Crystal  Space group  Case  Functional  Result  experimental value
ordered Ta0.5Nb0.5N  Pm  +1% uniaxial deformation along [100]  r2SCAN  mean density of states in a window of roughly ±0.4 eV centred on EF 0.119 states/eV per atom; E_strained − E_unstrained 1.484 meV atom⁻¹; uniaxial stress (+ tensile, − compressive) 4.341 GPa  -
ordered Si0.5Ge0.5  Pm  -1.6% uniaxial deformation along [010]  r2SCAN  calculated lowest direct bandgap 0.549 eV  -
Sc2AlGaSiO8  Cm  +2% biaxial strain in the (010) plane  PBE0  calculated lowest direct bandgap 6.266 eV  -
B6N5P  R3  -1.2% biaxial strain in the (0001) plane  GFN1-xTB (tight binding)  hole effective mass mh* harmonically averaged over directions 1.021 m0; E_strained − E_unstrained 5.383 meV atom⁻¹; average in-plane stress (tensile positive) -10.73 GPa  -
FeCo2Sn3  Cmmm  +1% uniaxial deformation along [100]  PBEsol  mean density of states in a window of roughly ±0.2 eV centred on EF 1.061 states/eV per atom; spin polarisation in the vicinity of the Fermi level -56.76 %; maximum local spin moment 1.478 μ_B; E_strained − E_unstrained 0.947 meV atom⁻¹; uniaxial stress (+ tensile, − compressive) 1.782 GPa  -
Sn6MgZnO8  -  sheet, +4% biaxial strain in its plane  WC  electron effective mass m* 0.46 m0  -
Ruddlesden-Popper Sr3Mo2O7  I4/mmm  -  PBEsol  mass per unit volume 5.924 g/cm³; average nearest-neighbor distance ⟨dNN⟩ 2.121 Å; lattice parameter along the a axis 3.950 Å; unit-cell parameter c 20.37 Å; average distance from the Mo site to its 6 nearest neighbors 1.982 Å  a = 3.967, c = 20.588 Å (powder, X-ray diffraction)
chalcopyrite LiGaTe2  I-42d  -  PBEsol  mass per unit volume 4.693 g/cm³; average nearest-neighbor distance ⟨dNN⟩ 2.649 Å; lattice parameter along the a axis 6.318 Å; unit-cell parameter c 11.77 Å; average distance from the Li site to its 4 nearest neighbors 2.728 Å  a = 6.338, c = 11.701 Å (chalcopyrite, 300 K, powder XRD)